First-principles data

## Hg3GeO4 (P1)
QSGW with the vertex results
band gap by QSGW with the vertex: 3.39 eV
least direct gap by QSGW with the vertex: 3.98 eV

## AuSiP (R3m)
QSGW with the vertex results
band gap by QSGW with the vertex: 1.59 eV
least direct gap by QSGW with the vertex: 2.01 eV

## rock-salt lead monotelluride (Fm3̄m)
QSGW with the vertex results
band gap by QSGW with the vertex: 1.24 eV
least direct gap by QSGW with the vertex: 1.24 eV
experimental value: band gap 0.31 eV (direct), smallest direct gap 0.32 eV (rocksalt, 300 K)

## wurtzite MgSe (P63mc)
QSGW with the vertex results
band gap by QSGW with the vertex: 4.64 eV
least direct gap by QSGW with the vertex: 4.64 eV
experimental value: MgSe (zinc blende, F-43m): band gap 4.05 eV (300 K)

## orthorhombic HgYCsSe₃ (Cmcm)
QSGW with the vertex results
band gap by QSGW with the vertex: 3.09 eV
least direct gap by QSGW with the vertex: 3.09 eV
experimental value: band gap 2.54 eV (orthorhombic, single crystal, (001) face, measured on (001) crystal face)

## tetragonal SnBeAg₂Te₄ (I4̄2m)
QSGW with the vertex results
band gap by QSGW with the vertex: 0.51 eV
least direct gap by QSGW with the vertex: 0.51 eV

## PdSnS (P213)
QSGW with the vertex results
band gap by QSGW with the vertex: 0.34 eV
least direct gap by QSGW with the vertex: 0.66 eV

## trigonal ordered CdSe₀.₅S₀.₅ (P3m1)
QSGW with the vertex results
band gap by QSGW with the vertex: 2.26 eV
least direct gap by QSGW with the vertex: 2.26 eV

## rhombohedral ordered Ga₀.₅Al₀.₅Sb (R3m)
QSGW with the vertex results
band gap by QSGW with the vertex: 1.19 eV
least direct gap by QSGW with the vertex: 1.19 eV

## chalcopyrite Ga₀.₅Al₀.₅As
QSGW with the vertex results
band gap by QSGW with the vertex: 2.40 eV
least direct gap by QSGW with the vertex: 2.40 eV

## orthorhombic ordered In₀.₅Al₀.₅N (Pna2₁)
QSGW with the vertex results
band gap by QSGW with the vertex: 3.50 eV
least direct gap by QSGW with the vertex: 3.50 eV
experimental value: In0.5Al0.5N (alloy, wurtzite, P63mc): optical gap 2.56 eV (film, sputtered on sapphire, degenerate n-type 10^20-10^21 cm-3, Burstein-Moss shifted)

## rhombohedral ordered Hg₀.₅Zn₀.₅S (R3m)
QSGW with the vertex results
band gap by QSGW with the vertex: 1.73 eV
least direct gap by QSGW with the vertex: 1.73 eV

## cubic LaNa₃O₃ (Pm3̄m)
QSGW with the vertex results
band gap by QSGW with the vertex: 4.03 eV
least direct gap by QSGW with the vertex: 4.03 eV

## tetragonal ordered AlSb₀.₅P₀.₅ (I4̄2d)
QSGW with the vertex results
band gap by QSGW with the vertex: 2.15 eV
least direct gap by QSGW with the vertex: 2.15 eV

## orthorhombic HgAgTeF (Pmma)
QSGW with the vertex results
band gap by QSGW with the vertex: 1.27 eV
least direct gap by QSGW with the vertex: 1.27 eV

## ZnAlSbTe (R3m)
QSGW with the vertex results
band gap by QSGW with the vertex: 2.36 eV
least direct gap by QSGW with the vertex: 2.36 eV

## tetragonal BeLiAs (P4/nmm)
QSGW with the vertex results
band gap by QSGW with the vertex: 2.10 eV
least direct gap by QSGW with the vertex: 2.38 eV

## orthorhombic SbAsS₃ (Pnma)
QSGW with the vertex results
band gap by QSGW with the vertex: 1.27 eV
least direct gap by QSGW with the vertex: 1.27 eV
experimental value: SbAsS3 (amorphous): optical gap 1.93 eV (film, 298 K, indirect allowed Tauc fit, as-prepared, optical transmission)

## chalcopyrite cadmium silicon diarsenide (I4̄2d)
QSGW with the vertex results
band gap by QSGW with the vertex: 1.56 eV
least direct gap by QSGW with the vertex: 1.56 eV
experimental value: band gap 1.55 eV

## wurtsalt ZrZnN₂
QSGW with the vertex results
band gap by QSGW with the vertex: 3.46 eV
least direct gap by QSGW with the vertex: 4.14 eV

## hexagonal lithium niobite (P6₃/mmc)
QSGW with the vertex results
band gap by QSGW with the vertex: 2.58 eV
least direct gap by QSGW with the vertex: 2.58 eV

## zinc-blende ZnPo
QSGW with the vertex results
band gap by QSGW with the vertex: 0.61 eV
least direct gap by QSGW with the vertex: 0.61 eV

## rhombohedral In₃AsS₃ (R3m)
QSGW with the vertex results
band gap by QSGW with the vertex: 0.79 eV
least direct gap by QSGW with the vertex: 0.79 eV

## FeSi-type ruthenium monosilicide (P2₁3)
QSGW with the vertex results
band gap by QSGW with the vertex: 0.36 eV
least direct gap by QSGW with the vertex: 0.47 eV
experimental value: band gap 0.31 eV (activated resistivity), band gap 0.26 eV (electrical transport)